First-principles data

[HSE12s] tantalum selenide (Ta2Se) (space group P4/nmm): density of states within about 0.4 eV of the Fermi energy = 0.514 states/eV per atom
[OFR2] La2Ir4GeAs3 (space group P-4m2): density of states within about 0.4 eV of the Fermi energy = 0.551 states/eV per atom
[rMS-RPBEl] (100) MgBiS2Br surface (space group C2/m), d_slab = 6.3 Å: ionisation energy = 5.3 eV
[DFT (r2SCAN)] cesium barium cadmium sulfide (Cs2BaCd2S4) (space group C2/m): lattice parameter along the a axis = 16.94 Å, cell length b = 4.395 Å, cell parameter along the c axis = 8.399 Å, density ρ = 4.288 g/cc, avg. NN distance rNN = 2.838 Å, lattice angle β of the conventional cell = 110.5 degrees
[DFT-PBEsol] InAl3As2Sb2 (space group Cm): theoretical maximum gap around the Fermi energy = 0.534 eV, theoretical ε(lowest unoccupied) − ε(highest occupied) = 0.534 eV
[DFT (LDA)] wurtz-kesterite Li2CoSnS4: theoretical ε(lowest unoccupied) − ε(highest occupied) = 0.135 eV
[DFT-PBEsol] Ru2CuAl3 (space group P4/mmm), (101) surface, 11.4 Å film: density of states within about 0.2 eV of the Fermi energy = 0.466 states/eV per atom
[DFT (r2SCAN)] Mn-Ir compound MnIr3 (space group Pm-3m), (111) slab, d_slab = 6.5 Å: magnetization M = 0.8 μ_B/atom
[MS-PBEl] Nb2W2S5Se3 (space group Cm): density of states within about 0.4 eV of the Fermi energy = 0.372 states/eV per atom
[hybrid DFT (HSE06)] Cu2HgSiS2Se2 (space group Fmm2), In substituting for Si, 1 in 4: theoretical maximum gap around the Fermi energy = 1.164 eV, theoretical ε(lowest unoccupied) − ε(highest occupied) = 0.000 eV
[vdW-DF-cx] (010) double perovskite Sr2LuNbO6 surface, d_slab = 11.6 Å: ionisation energy = 5.3 eV
[hybrid DFT (HSE06)] yttrium ruthenium oxide (Y3RuO7) (space group C222_1) (remark: not the ground state): theoretical maximum gap around the Fermi energy = 2.137 eV, theoretical ε(lowest unoccupied) − ε(highest occupied) = 2.137 eV, maximum local spin moment = 1.826 μ_B
[DFT (LDA)] WMo2STe5 (space group Cm): theoretical Eg = 0.8 eV
[hybrid DFT (HSE06)] MgGeN2 (space group P21/c), (001) surface, 8.3 Å film: theoretical Eg = 2.2 eV; vs experiment: MgGeN2 (Pna21): band gap = 4.28 eV (film, optical transmittance)
[DFT (r2SCAN)] titanium tantalum boride (TiTaB3) (space group Cmcm), neutral Ta(Ti), 50-atom simulation cell: mean radial shift ⟨Δr⟩ of the defect's first neighbours (negative if inward) = 0.018 Å, maximum host-atom displacement Δr_max = 0.021 Å
[mBEEF] Mg-In compound Mg7In (space group P-6m2), Sn(Mg) (site 2 of 3), 4.76% Sn-doped: density of states within about 0.4 eV of the Fermi energy = 0.398 states/eV per atom
[hybrid DFT (HSE06)] In3Ga3As2Sb4 (space group Pmm2), Al substituting for Ga (site 1 of 3), 1 in 6: theoretical maximum gap around the Fermi energy = 0.385 eV, theoretical ε(lowest unoccupied) − ε(highest occupied) = 0.385 eV
[DFT-PBEsol] Mg-Pd compound Mg5Pd (space group P4/mmm): density of states within about 0.2 eV of the Fermi energy = 0.347 states/eV per atom
[DFT-PBEsol] ZnAl2O4 spinel (space group Fd-3m), Ru substituting for Al, 1 in 8: substitution energy = 6.6 eV
[DFT (LDA)] calcium zinc antimonide (Ca5Zn2Sb) (space group Fmmm), neutral V(Ca) (14-fold site), 32-atom simulation cell: density of states within about 0.4 eV of the Fermi energy = 0.856 states/eV per atom
[HISS] Sc3NiZn2 (space group Cmmm): density of states within about 0.2 eV of the Fermi energy = 0.492 states/eV per atom
[r2SCAN+SOC] L12 NbRu3 (space group Pm-3m), vanadium-on-niobium substitution, 1 in every 8 substituted: density of states within about 0.4 eV of the Fermi energy = 1.043 states/eV per atom
[DFT (r2SCAN)] barium iridium rhodium boride (BaIrRhB2) (space group I-4m2), neutral Ir(i), 25-atom supercell, elemental reference states: ΔEf = 0.2 eV
[r2SCAN+D3(BJ)-ATM+SOC] wurtz-stannite Cu2HgSiS4, Ge(Hg), 1 in every 4 substituted: theoretical maximum gap around the Fermi energy = 0.925 eV, theoretical ε(lowest unoccupied) − ε(highest occupied) = 0.925 eV